Task: estimate the r2SCAN+U result for the (10-3) face of mangangordonite (MnAl2(PO4)2(OH)2·8H2O) (terminated by 2 O over O2H6, from the bulk band edges).
Answer: ionization energy 6.16 eV

Task: estimate the r2SCAN result for ordered Sn0.75Ge0.25O2(010) surface in Immm (terminated by 2 O over Sn3GeO4, from the bulk band edges).
Answer: ionization energy 8.23 eV

Task: estimate the r2SCAN result for BaSn2O3(010) surface in C2/c (terminated by 2 Sn over 2 O, from the bulk band edges).
Answer: ionization energy 3.83 eV

Task: estimate the r2SCAN result for LaCO(11-1) surface in C2/m (terminated by O over C, from the bulk band edges).
Answer: ionization energy 5.69 eV

Task: estimate the r2SCAN+rVV10 result for Ga2Se5(20-1) surface in C2/m (terminated by Se over Se and Ga, from the bulk band edges).
Answer: ionization energy 5.50 eV

Q: What does HSE06 give for ordered Ba0.25Sr0.25Ca0.5Te(31-1) surface in P2/m (terminated by SrCaTe2 (out of BaSrCa2Te4) over BaSrCa2Te4, from the bulk band edges)?
A: The ionization energy is 4.92 eV.

Task: estimate the HSE06 result for the (02-21) face of potassium hexafluoroiridate(V) in R-3 (terminated by F over a half-occupied layer of K and F, from the bulk band edges).
Answer: ionization energy 8.33 eV

Q: What does HSE06 give for the (01-1) face of BiMgO(AsO4) in P-1 (terminated by O over O, from the bulk band edges)?
A: The ionization energy is 8.70 eV.

Q: What does HSE06 give for BaVAs2O8(010) surface in P2_1/c (terminated by O over O, As and O, from the bulk band edges)?
A: The ionization energy is 8.73 eV.

Task: estimate the HSE06 result for the (001) surface of ZnAs2 in P21/c (ending in ZnAs over ZnAs and 2 As, from the bulk band edges).
Answer: ionization energy 4.80 eV

Q: What does HSE06 give for magnesium chromite(001) surface in Cmcm (terminated by O over Cr, from the bulk band edges)?
A: The ionization energy is 6.79 eV.

Q: What does r2SCAN give for MgNi2O4(101) surface in I4_1/a (terminated by 2 O over Mg, from the bulk band edges)?
A: The ionization energy is 6.47 eV.

Q: What does r2SCAN+rVV10 give for Cs2TaCl6(331) surface in Fm-3m (terminated by 2 Cl over CsCl, from the bulk band edges)?
A: The ionization energy is 4.27 eV.

Q: What does HSE06 give for the (011) surface of Cd3(BO3)2 in Pnnm (ending in O over CdO, from the bulk band edges)?
A: The ionization energy is 6.52 eV.

Task: estimate the HSE06 result for C7H6NNaO3S2(012) surface in P2_12_12_1 (terminated by O (out of NaHOS) over H, H, H, NaHS (out of NaHOS) and HO, from the bulk band edges).
Answer: ionization energy 6.57 eV

Task: estimate the HSE06 result for sulvanite-type copper vanadium telluride(111) surface in P-43m (terminated by 3 Cu over 4 Te, from the bulk band edges).
Answer: ionization energy 5.96 eV

Q: What does HSE06 give for the (010) surface of Mg2HgTe3 in Cc (ending in MgHgTe2 over Mg2Te2, from the bulk band edges)?
A: The ionization energy is 6.09 eV.

Task: estimate the r2SCAN result for the (100) surface of YSe2 in P21/c (ending in Se over Y, from the bulk band edges).
Answer: ionization energy 5.32 eV

Task: estimate the r2SCAN result for chalcopyrite zinc tin phosphide(001) surface (terminated by a half-occupied layer of P over ZnSn, from the bulk band edges).
Answer: ionization energy 5.41 eV
When ZnSnP2 (I-42d) is measured, the ionisation energy is 5.2 eV.

Q: What does HSE06 give for the (101) surface of Ba2TaO5 in Pnma (ending in 2 O over Ba, from the bulk band edges)?
A: The ionization energy is 6.23 eV.

Task: estimate the HSE06 result for cobalt(II) hydroxide(001) surface in C2/m (terminated by H over O, from the bulk band edges).
Answer: ionization energy 3.92 eV

Q: What does HSE06 give for CaZn7O8(11-20) surface in P3m1 (terminated by O over Zn4O2, from the bulk band edges)?
A: The ionization energy is 7.21 eV.

Task: estimate the HSE06 result for Gd5Y11O24(-311) surface in P1 (terminated by 3 O over 3 O, 3 O, 3 O and Gd2Y4, from the bulk band edges).
Answer: ionization energy 6.71 eV

Q: What does r2SCAN give for magnesium tetraboride(100) surface in Pnma (terminated by MgB over 2 B, from the bulk band edges)?
A: The ionization energy is 2.75 eV.